{"formula": "HfN", "sg": "P63/mmc", "case": "-1.5% uniaxial strain along [0001]", "xc": "MS-PBEl", "cell volume per atom [Å³ per atom]": 11.4, "observed": "unstrained HfN (Fm-3m): volume 11.53 Å³/atom (diffraction)"}
{"formula": "Nb3TiC2Sn2", "sg": "P3m1", "xc": "r2SCAN meta-GGA", "cell volume per atom [Å³ per atom]": 15.7}
{"formula": "Nb2MoO8", "sg": "Cmm2", "case": "at 7.5 GPa", "xc": "PET-OMat-S (machine-learned potential)", "cell volume per atom [Å³ per atom]": 13.9}
{"formula": "Sr4Zn", "sg": "I4/mmm", "case": "-1.2% biaxial strain in the (100) plane", "xc": "DFT-LDA", "cell volume per atom [Å³ per atom]": 36.0}
{"formula": "BaSrO4", "sg": "C2/m", "case": "at 12 GPa", "xc": "SevenNet-0 (machine-learned potential)", "cell volume per atom [Å³ per atom]": 14.1}
{"formula": "Ti2Co3Ni2Al3", "sg": "P4mm", "xc": "PET-OMat-S (machine-learned potential)", "cell volume per atom [Å³ per atom]": 12.4}
{"formula": "CaHfN2", "sg": "I41/amd", "xc": "PET-MAD-S 1.6 (machine-learned potential)", "cell volume per atom [Å³ per atom]": 12.8}
{"formula": "ZrNbCN", "sg": "Pmma", "case": "+0.5% biaxial strain in the (001) plane", "xc": "TM", "cell volume per atom [Å³ per atom]": 11.7}
{"formula": "InGaBi2", "sg": "P-4m2", "xc": "DFT-LDA", "cell volume per atom [Å³ per atom]": 33.3}
{"formula": "Sc6Mn3AlGa2C3", "sg": "C2/m", "xc": "r2SCAN meta-GGA", "cell volume per atom [Å³ per atom]": 15.2}
{"formula": "MnCoPd2Ni8", "sg": "I4mm", "xc": "MACE-MPA-0 (machine-learned potential)", "cell volume per atom [Å³ per atom]": 11.9}
{"formula": "Ba2MnNiAs2N", "sg": "P1", "case": "spins parallel", "xc": "r2SCAN meta-GGA", "remark": "doubtful", "cell volume per atom [Å³ per atom]": 22.0}
{"formula": "HfTiV2Pd12", "sg": "I4/mmm", "xc": "DFT (PBEsol)", "cell volume per atom [Å³ per atom]": 14.6}
{"formula": "Ti2CrN", "sg": "P6_3/mmc", "xc": "PET-OMat-S (machine-learned potential)", "cell volume per atom [Å³ per atom]": 12.5}
{"formula": "Sr2PtCu", "sg": "P6_3/mmc", "case": "+1.5% biaxial strain in the (0001) plane", "xc": "r2SCAN meta-GGA", "cell volume per atom [Å³ per atom]": 32.9}
{"formula": "CaNiO2", "sg": "P4/mmm", "xc": "rigid-ion Morse (force field)", "remark": "doubtful: it relaxed to a cell whose proportions differ from the given one's by over 8%", "cell volume per atom [Å³ per atom]": 12.1}
{"formula": "HfTiMo2N2", "sg": "Pm", "xc": "MACE-MPA-0 (machine-learned potential)", "cell volume per atom [Å³ per atom]": 12.7}
{"formula": "Sn4SSeTe2", "sg": "Cmmm", "case": "at 4 GPa", "xc": "r2SCAN meta-GGA", "cell volume per atom [Å³ per atom]": 27.3}
{"formula": "Ag2HgSnSTe3", "sg": "Cm", "xc": "r2SCAN meta-GGA", "cell volume per atom [Å³ per atom]": 31.3}
{"formula": "Sc3As2Se", "sg": "P-3m1", "case": "+1.5% uniaxial strain along [11-20]", "xc": "DFT-LDA", "cell volume per atom [Å³ per atom]": 19.4}
{"formula": "Hf3TiP4", "sg": "P2/c", "xc": "DFT (PBEsol)", "cell volume per atom [Å³ per atom]": 16.8}
{"formula": "IrRu4Ag3", "sg": "P3m1", "xc": "DFT (PBEsol)", "cell volume per atom [Å³ per atom]": 14.5}
{"formula": "C9H6FNO3S", "sg": "P-1", "xc": "r²SCAN+D3(BJ)", "cell volume per atom [Å³ per atom]": 10.4, "observed": "volume 11.53 Å³/atom (298 K, diffraction)"}
{"formula": "MoVTe4", "sg": "P-3m1", "case": "-1% biaxial strain in the (0001) plane", "xc": "r²SCAN+rVV10", "cell volume per atom [Å³ per atom]": 25.7}
{"formula": "Sr3Sb2O8", "sg": "R-3m", "xc": "r2SCAN meta-GGA", "cell volume per atom [Å³ per atom]": 15.8}
{"formula": "MoPd", "sg": "Pmma", "case": "+4.5% biaxial strain in the (100) plane", "xc": "DFT (PBEsol)", "cell volume per atom [Å³ per atom]": 15.6}
{"formula": "chalcopyrite AgInS2", "sg": "I-42d", "case": "+1.5% biaxial strain in the (001) plane", "xc": "HSE06 hybrid DFT", "cell volume per atom [Å³ per atom]": 25.0, "observed": "unstrained AgInS2 (I-42d): volume 24.16 Å³/atom (diffraction)"}
{"formula": "wurtzite LiCl", "xc": "DFT-LDA", "cell volume per atom [Å³ per atom]": 18.9, "observed": "LiCl (Fm-3m): volume 17.00 Å³/atom (diffraction)"}
{"formula": "CuNCO", "sg": "Cm", "case": "+1.2% uniaxial strain along [010]", "xc": "DFT (PBEsol)", "cell volume per atom [Å³ per atom]": 13.6}
{"formula": "Au4In3Sb3", "sg": "P3m1", "case": "+2% biaxial strain in the (0001) plane", "xc": "SevenNet-l3i5 (machine-learned potential)", "cell volume per atom [Å³ per atom]": 25.2}
{"formula": "Eu2Au4AgSn3", "sg": "P-4m2", "xc": "DFT (PBEsol)", "cell volume per atom [Å³ per atom]": 23.3}
{"formula": "Sb5Se4", "sg": "I4/m", "xc": "r²SCAN+D3(BJ)", "cell volume per atom [Å³ per atom]": 28.2}